At the HSE06+D3(BJ) level, a neutral aluminum antisite on the antimony site in cubic aluminium antimonide (32-atom cell) (remark: doubtful) shows a net spin moment of the cell of 2 μB.
At the PBE+D3(BJ) level, HfSnTeS3 (Pm) shows a density of states within about 0.4 eV of the Fermi level of 0.206 states/eV per atom and an energy of mixing from HfSnS4 and HfSnTe4 in the P2/m structure of -5.031 meV/atom.
At the DFT-PBEsol level, ThP₂ (Pnma, no. 62) shows a lattice constant a of 7.098 Å, a lattice constant b of 3.807 Å, a lattice constant c of 9.352 Å, a density of 7.727 g/cm³, a mean distance to the nearest neighbour of 2.731 Å and a mean distance from Th to its 9 nearest neighbours of 2.959 Å.
According to PBEsol+D3(BJ), the neutral oxygen vacancy (site 1 of 9) in wollastonite-1A (monocalcium silicate) (30-atom cell) has a calculated widest gap near the Fermi level of 4.329 eV and a calculated gap between filled and empty levels of 4.329 eV.
At the revPBE level, the (11-20) face of CuPt-ordered Ga₂PAs (6.0 Å film) shows an ionization potential of 5.15 eV.
According to PBE+D3(BJ), Sn substituting for Ga in Ga2Te5 (I4/m) (1 in 8) has a calculated widest gap near the Fermi level of 0.440 eV and a calculated gap between filled and empty levels of 0.000 eV. When Ga2Te5 (I4/m) is measured, the smallest direct gap is 1.36 eV (film, optical absorption corrected for scattering).
According to DFT-PBEsol, Ga₄P₃N (Cm, no. 8) (remark: doubtful: it relaxed to a cell whose proportions differ from the given one's by over 8%) has a density of states within about 0.4 eV of the Fermi level of 0.068 states/eV per atom and an energy of mixing from GaP and GaN in the R-3m structure of 38.81 meV/atom.
According to DFT-PBEsol, the neutral titanium vacancy in Ti₂NbAl₉ (C2/m, no. 12) (36-atom cell) has a mean outward shift of the defect site's first shell of neighbours of -0.012 Å and a largest shift of a host atom of 0.155 Å.
At the DFT-HSE06 level, Pb₂ZrSnO₆ (P4mm, no. 99) shows a calculated band gap of 3.41 eV.
According to DFT (LDA), a substitutional silicon impurity at the aluminum site (next to 3 Ag, 6 Al, 1 Ni and 1 Pt) in PtNiAg₂Al₆ (Cm, no. 8) (8.33% Si) has a lattice constant a of 12.45 Å, a lattice constant b of 4.220 Å, a lattice constant c of 7.293 Å, a mean distance from the doped site to its 11 nearest neighbours of 2.822 Å and a change in volume per atom of -0.365 %.
At the optB88-vdW level, the (100) face of Y₂Pd₂Pb (P4/mbm, no. 127) (11.6 Å film) shows a density of states within about 0.2 eV of the Fermi level of 0.542 states/eV per atom.
At the r²SCAN+D3(BJ) level, HfZrTiS6 (R3) shows a hole mass (harmonic mean over directions) of 0.694 m_e.
At the DFT (LDA) level, Cd4TeS3 (P-43m) shows a density of 5.348 g/cm³, a mean distance to the nearest neighbour of 2.549 Å, a lattice constant a of 5.935 Å, a mean distance from S to its 4 nearest neighbours of 2.524 Å and a mean distance from Te to its 4 nearest neighbours of 2.719 Å.
At the PBEsol+D3 level, a substitutional copper impurity at the zinc site (next to 1 S and 3 Se) in Cd₂ZnSSe₂ (Cm, no. 8) (16.7% Cu) (remark: doubtful: the moment doesn't fit the electron count, so bands are partly filled on this k-mesh) shows a net spin moment of the cell of 0.549 μB and a largest spin moment on one atom of 0.186 μB.
According to DFT-PBE, the (010) face of PtPdSi₂ (Pmc2₁, no. 26) (12.2 Å film) has a work function of 4.76 eV.
At the HSE06@PBE level, an ultrathin sheet of NbS₂I₂ shows an electron affinity of 3.46 eV.
At the PBE0@PBE level, the (110) face of cubic aluminum monophosphide (13.6 Å film) shows an electron affinity of 4.18 eV.
At the HSE03 level, the (110) face of cubic boron nitride (6.4 Å film) shows a calculated band gap of 3.36 eV. Measurements on bulk BN (cubic, F-43m) find a band gap of 6.17 eV (single crystal, indirect, estimated from luminescence, cathodoluminescence).
According to DFT-PBE, a substitutional germanium impurity at the aluminum site in GaAlNP (R3m, no. 160) (1 in 7) has a calculated gap between filled and empty levels of 0.000 eV.
At the DFT-PBE level, the (100) surface of TiNbO4 (Cmmm) (9.9 Å film) shows a density of states within about 0.2 eV of the Fermi level of 0.452 states/eV per atom.
At the PET-OMat-S (machine-learned potential) level, W3Ag (Pm-3m) shows a formation energy of 0.53 eV/atom.
At the DFT-HSE06 level, ScAlN₂ (P3m1, no. 156) shows a calculated widest gap near the Fermi level of 4.505 eV and a calculated gap between filled and empty levels of 4.505 eV.
At the DFT-PBEsol level, the neutral scandium vacancy in Ga₂ScInO₆ (R3, no. 146) (40-atom cell) shows a net spin moment of the cell of 3 μB and a largest spin moment on one atom of 0.389 μB.
At the WC level, the (100) face of MgCd₄S₄Te (I-4m2, no. 119) (4.3 Å film) shows an ionization potential of 5.24 eV.